First-principles data

- Ag₃CuCo₂Sn₂ (P-4m2, #115): LDA total magnetic moment per atom 0.02 μB/atom
- InGaO3 (R-3): SevenNet-l3i5+D3(BJ) (machine-learned potential) cell volume per atom 11.4 A^3/atom [experiment: InGaO3 (P63/mmc): volume = 11.42 Å³/atom (diffraction)]